Simulation summary

PtNi$_5$ (P$\bar{6}$m2), +1.5% (0001) biaxial strain by r2SCAN (remark: doubtful: the cells may be in different spin or electronic states, so their differences needn't come from the stated change) → net magnetization 0.72 Bohr magnetons per atom
BaCa$_2$PBi (P4mm) by vdW-DF3-opt2 → formation energy -1.03 eV per atom
PtAl$_3$ (R$\bar{3}$m) by HSE06 → formation energy -0.50 eV per atom
Ti$_3$AlB (Pm$\bar{3}$m) by HSE06 → calculated bandgap 0.00 eV
Zr$_5$Ir (Cmmm), constrained to the Nb$_5$Ir lattice by r2SCAN+SOC → density of states within about 0.2 eV of the Fermi energy 1.111 states/eV per atom
KGeP (P3m1) by r2SCAN → reciprocal of the direction-averaged inverse hole effective mass 0.412 m_e
stannite-type Ag$_2$ZnGeSe$_4$ by PBEsol → volume per atom 24.2 Å3/atom
Ru$_2$NiAl$_3$ (Cmmm), constrained to the Ru$_2$PtAl$_3$ lattice by LDA → density of states within about 0.2 eV of the Fermi energy 0.288 states/eV per atom
TiCr$_2$SiC$_4$ (P3m1) by HSE06 → volume per atom 10.7 Å3/atom
YCo$_2$NiB (P4/mmm) by HISS (remark: doubtful: a missing or small moment may come from starting with too little spin, or none) → density of states within about 0.2 eV of the Fermi energy 0.117 states/eV per atom, Hill shear modulus 86.09 GPa, polycrystalline Young's modulus (Hill) 224.4 GPa, C11 360.8 GPa, C12 129.4 GPa, C13 88.16 GPa
B$_5$N$_3$P$_2$ (Imm2) by mBEEF → calculated smallest direct gap 0.464 eV
Sc2InGa2N5 (C2/m) by r2SCAN → volume per atom 10.9 Å3/atom
V$_3$Ir$_5$ (Amm2) by r2SCAN → lattice constant a 4.331 Å, unit cell dimension b 5.433 Å, unit-cell edge length c 9.327 Å, theoretical density 16.86 g/cm3, avg. NN distance r$_{NN}$ 2.640 Å
indium (Cmcm) by PBEsol → density of states within about 0.4 eV of the Fermi energy 0.465 states/eV per atom, direction-averaged Drude plasma frequency 10.17 eV, bulk resistivity × MFP, directional mean 7.220 10⁻¹⁶ Ω m²; vs observed: In (I4/mmm): plasma energy 10.9 eV (unrestricted Drude plus two-Lorentz fit)
LuHOSe (P2$_1$/m) by r2SCAN → minimum optical phonon frequency ω$_{min}$ at the Γ point (imaginary modes negative) 72.95 1/cm, mean clamped-ion dielectric constant 5.125, directionally averaged long-wavelength refractive index 2.264
tribarium silicate (P$\bar{4}$3m) by MACE-MPA-0 (machine-learned potential) → Hill shear modulus 30.09 GPa, polycrystalline Young's modulus (Hill) 78.98 GPa, C11 101.4 GPa, C12 54.59 GPa, C44 35.61 GPa, Poisson's ratio (Hill) 0.312